First-principles data

SevenNet-0+D3(BJ) (machine-learned potential) predicts that tetragonal Zn$_2$Cd$_2$SSe$_3$ in P-42$_1$m, No. 113 has an energy of formation of -0.65 eV/atom.
Stillinger-Weber (force field) predicts that rhombohedral Cd$_3$Hg$_2$SeTe$_4$ in R3m, No. 160 has a volume of 32.6 Å³/atom.
r²SCAN predicts that greenockite (cadmium sulfide) (+0.5% uniaxial strain along [1-100]) has a hole mass (harmonic mean over directions) of 0.469 m_e, an energy relative to the unstrained cell of 0.060 meV/atom and a uniaxial stress, positive in tension of 0.243 GPa. When unstrained CdS (wurtzite, P63mc) is measured, the hole mass is 0.8 m_e.
PBE0 predicts that HfRe2S3Se2Te in Cm (-0.8% biaxial strain in the (001) plane) (remark: doubtful: the step to a band edge, which was taken from another method's bands, may not hold here) has a computed band gap of 1.59 eV.
r²SCAN gives monoclinic ordered Ag$_4$Al$_{1.5}$Ga$_{1.5}$ in Pm, No. 6 (Pm order with 67% unlike pairs) a lattice constant a of 5.071 Å, a lattice constant b of 2.944 Å, a lattice constant c of 15.85 Å, a density of 8.138 g/cm³, a mean distance to the nearest neighbour of 2.778 Å and a β of the conventional cell of 96.04 °.
r²SCAN gives cubic CrRuFeGa in F-43m, No. 216 a density of 9.120 g/cm³, a mean distance to the nearest neighbour of 2.545 Å, a lattice constant a of 5.876 Å and a mean distance from the Ga site to its 8 nearest neighbours of 2.545 Å.
HSE predicts that monoclinic Mg$_2$Ni$_2$Si$_3$ in C2/m, No. 12 (at 8 GPa) has a computed band gap of 0.00 eV.
r²SCAN predicts that orthorhombic Hf$_4$Fe$_4$Au$_2$Rh$_2$AlIn$_3$ in Fmm2, No. 42 has a density of states within about 0.4 eV of the Fermi level of 0.735 states/eV per atom, a spin polarisation near the Fermi level of -32.34 % and a largest spin moment on one atom of 2.084 μB.
PBEsol+DMFT gives orthorhombic HfZr$_2$Pd$_4$Ge$_2$Si$_2$ in Immm, No. 71 a largest lasting moment of a d shell in the paramagnet of 0.024 μB, a largest instantaneous moment of a d shell of 0.779 μB and a mass enhancement of the quasiparticles of 1.012.
rVV10 gives monoclinic C$_6$H$_6$Te$_6$ in P2$_1$/c, No. 14 a mean electron mass of 1.96 m_e.
r²SCAN predicts that orthorhombic Fr$_8$ZrSnTe$_8$ in Amm2, No. 38 has a hole mass (harmonic mean over directions) of 1.516 m_e.
GGA-PBEsol gives orthorhombic silver gallium oxide (AgGaO$_2$) in Pna2$_1$, No. 33 (+3.6% shear strain between [001] and [010]) a median energy of the optical transitions of 3.983 eV, an energy relative to the unstrained cell of 1.024 meV/atom and a shear stress of 0.678 GPa.
r2SCAN+D3(BJ) gives monoclinic C$_4$H$_{10}$ in P2$_1$/c, No. 14 (at 4 GPa) (remark: doubtful) a hole mass (harmonic mean over directions) of 1.737 m_e.
HSE06+D3 predicts that triclinic C$_2$ClNO in P-1, No. 2 (at 0.5 GPa) has a longest distance from C to its first shell of neighbours of 1.193 Å and a change in volume of -6.265 %.
HSE predicts that RuNi5 in Amm2 (+3.6% biaxial strain in the (010) plane, other dimensions held) (remark: doubtful: the cells may be in different spin or electronic states, so their differences needn't come from the stated change) has a net moment of 1.02 μB/atom.
SCAN+rVV10 gives orthorhombic MoSn$_2$ in Fddd, No. 70 a density of states within about 0.4 eV of the Fermi level of 0.477 states/eV per atom.
r²SCAN predicts that rhombohedral MgAg$_2$Mn$_2$O$_6$ in R-3, No. 148 has a mean electron mass of 1.37 m_e.
vdW-DF3-opt2 predicts that rhombohedral Mg$_5$ZnSSe$_5$ in R3, No. 146 has a mean electron mass of 0.18 m_e.
MACE-MPA-0 (machine-learned potential) gives cubic Pd$_2$MnGa in Fm-3m, No. 225 an energy of formation of -0.49 eV/atom. Experimentally, it has a formation enthalpy of -218 kJ/mol (L21).
DFT-LDA gives orthorhombic NbSnS$_4$ in Pmmn, No. 59 a volume of 20.1 Å³/atom.
r²SCAN predicts that tetragonal SrAg$_2$Si$_2$ in I4/mmm, No. 139 (-1% biaxial strain in the (001) plane) has a volume of 20.0 Å³/atom. When unstrained SrAg2Si2 (I4/mmm) is measured, the volume is 20.11 Å³/atom (diffraction).
HSE06+D3(BJ) predicts that C6Cl4S4 in P21/c (-1.2% uniaxial strain along [001]) has a computed smallest direct gap of 2.032 eV, a hole mass (harmonic mean over directions) of 2.674 m_e, an energy relative to the unstrained cell of -0.010 meV/atom and a uniaxial stress, positive in tension of -0.039 GPa.
MACE-MPA-0 (machine-learned potential) predicts that rhombohedral KLaIn$_2$Cl$_6$ in R3, No. 146 has an elastic constant C44 of 3.25 GPa, a Poisson's ratio (Hill average) of 0.405, a longitudinal speed of sound in a polycrystal of 2.339 km/s, a transverse speed of sound in a polycrystal of 0.933 km/s and an elastic Debye temperature of 94.63 K.
SevenNet-l3i5 (machine-learned potential) predicts that tetragonal Mn$_2$IrCo$_2$PdGa$_2$ in P-4m2, No. 115 has a volume of 13.3 Å³/atom.